## gallium selenide, two-dimensional structure
PET-OMat-S (machine-learned potential) results
ΔHf: -0.6 eV per atom

## HfTi3O8 (P2/m)
GFN1-xTB (tight binding) results
calculated minimum direct band gap: 1.489 eV

## alpha-lithium nitride, +1.5% (10-10) biaxial strain
DFT (PBE) results
remark: doubtful
orientationally averaged electronic relative permittivity εr,∞: 5.895

## orthorhombic sodium magnesium fluoride (Cmcm), relaxed from Cmcm
PBEsol+D3 results
cell volume per atom: 11 Å^3/atom
expt.: NaMgF3 (Pnma): volume = 11.15 Å³/atom (50 K, diffraction)